Calculated properties

## ordered Mg0.25Cd0.25Hg0.5Te (space group No. 156)
r2SCAN meta-GGA results
direction-averaged hole mass m_h (harmonic mean): 0.114 m₀

## ordered Cd0.25Hg0.25Zn0.5S (space group No. 160)
DFT (PBEsol) results
direction-averaged hole mass m_h (harmonic mean): 0.287 m₀
Voigt–Reuss–Hill shear modulus: 23.04 GPa
Young's modulus (Voigt–Reuss–Hill average): 62.04 GPa
elastic stiffness constant C11: 99.43 GPa
elastic stiffness constant C12: 48.28 GPa

## ordered Hg0.6Zn0.4S0.8Te0.2 (space group No. 160)
r2SCAN meta-GGA results
lowest optical phonon frequency at Γ (imaginary shown as negative): 18.62 cm⁻¹

## SrRuPb2O6 (space group No. 148)
DFT (PBEsol) results
lowest optical phonon frequency at Γ (imaginary shown as negative): 76.34 cm⁻¹

## NiCuN (space group No. 129), pressurized to 12 GPa
HSE06 hybrid DFT results
remark: doubtful: it relaxed to a cell whose proportions differ from the given one's by over 8%
lowest optical phonon frequency at Γ (imaginary shown as negative): 33.95 cm⁻¹

## TiGeAs (space group P4/nmm)
r2SCAN meta-GGA results
ρ(300 K): 24 μΩ-cm

## beta-lead dioxide (space group No. 136), under biaxial strain of +1.5% in the (110) plane
r2SCAN meta-GGA results
remark: without LO-TO splitting
top zone-centre optical mode: 616 cm⁻¹
measured: unstrained PbO2 (P42/mnm): highest zone-centre phonon = 653 cm⁻¹ (Raman)

## barium orthogermanate (Ba2GeO4) (space group No. 62)
SevenNet-0 (machine-learned potential) results
max. Γ phonon freq. (computed cell): 703.7 cm⁻¹

## hcp Ir (space group P63/mmc)
r2SCAN meta-GGA results
cell volume per atom: 14 Å³/atom
measured: Ir (Fm-3m): volume = 14.15 Å³/atom (diffraction)

## SrV2PdSe8 (space group No. 147)
LDA+U results
cell volume per atom: 23 Å³/atom

## molybdenum mononitride (MoN) (space group No. 194), under biaxial strain of +2.4% in the (11-20) plane, other dimensions fixed
DFT (PBEsol) results
density of states within about 0.2 eV of the Fermi energy: 0.410 states/eV per atom
energy difference ΔE with respect to the unstrained lattice: 31.82 meV per atom
average in-plane stress (tensile positive): 20.39 GPa

## vanadium diselenide (VSe2) (space group No. 160)
HSE06+D3(BJ) results
total magnetic moment per atom: 0.3 μB/atom

## Sc2Hf3N4 (space group No. 164)
r2SCAN+rVV10 results
cell volume per atom: 13 Å³/atom

## sodium thioarsenate (Na3AsS4) (space group No. 31)
PBEsol+D3(BJ) results
cell volume per atom: 26 Å³/atom

## BaMgC4 (space group No. 65)
HSE06 hybrid DFT results
calculated bandgap energy: 3.1 eV

## ordered Na0.8Li0.2I (space group No. 71)
evGW0@r2SCAN results
calculated direct gap E_g,dir: 6.158 eV